orthorhombic indium monosulfide (Pnnm, No. 58) (element: In) was studied in PBEsol, harmonic, where its root-mean-square displacement of In along one axis at 298 K by PBEsol equals 0.118 Å. Within r2SCAN meta-GGA, Li5OBr3 (Immm) is found to have a volume of 16.5 Å³ per atom. tetragonal FeCuBe₂ (P4/mmm, No. 123) was studied in r2SCAN meta-GGA, where its formation energy equals -0.09 eV per atom. Within r2SCAN+rVV10, orthorhombic Li₅TiP₃ (Imm2, No. 44) is found to have a volume of 16.6 Å³ per atom. SrCaNi2P2 (P63/mmc) was studied in r2SCAN meta-GGA, where its formation energy equals -0.99 eV per atom. Within r2SCAN, for the best-conducting or the mean polarisation, cubic Mg₂PtGa (Fm3̄m, No. 225) is found to have an energy of the lowest plasmon for the best-conducting or the mean polarisation of 14.29 eV. tetragonal LiHg₂InTe₄ (I4̄2m, No. 121) was studied in DFT (PBEsol), where its net magnetic moment equals 0.00 μB per atom. LaPdSi3 (I4mm) was studied in r2SCAN meta-GGA, where its resistivity at 300 K of a square wire 8 nm wide in r2SCAN equals 28.6 μΩ cm. RbNi2Se3 (R-3m) was studied in HSE06 hybrid DFT, where its calculated least direct gap equals 1.08 eV. Within r2SCAN+rVV10, olivine-type CaMgGeO₄ is found to have a volume of 12.7 Å³ per atom. trigonal La₄GeAs₂I₂ (P3̄m1, No. 164) (temperature: 300) was studied in Boltzmann equation in PET-MAD, on a structure that the potential relaxed and DFT didn't, where its mean lattice thermal conductivity at 300 K by the Boltzmann equation in a learned potential equals 2.03 W/(m K), its lattice thermal conductivity in its best direction at 300 K by the Boltzmann equation in a learned potential equals 2.97 W/(m K), its mean lattice thermal conductivity with one isotope of each element at 300 K by the Boltzmann equation in a learned potential equals 2.04 W/(m K), its mean width of the phonons, as a share of their frequency, at 300 K by the Boltzmann equation in a learned potential equals 1.3 %, its share of the lattice thermal conductivity that is tunnelling between modes at 300 K by the Boltzmann equation in a learned potential equals 3 % and its share of the heat-carrying phonons' scattering that is by four-phonon collisions at 300 K by the Boltzmann equation in a learned potential equals 9 %. Within r2SCAN, of the electrons alone, at long wavelengths, orthorhombic dicalcium silicide is found to have a refractive index of 3.556 and a birefringence of 0.163. Experimentally, Ca2Si (Pnma) has a refractive index of 3.53 (film, transmission and reflection spectra).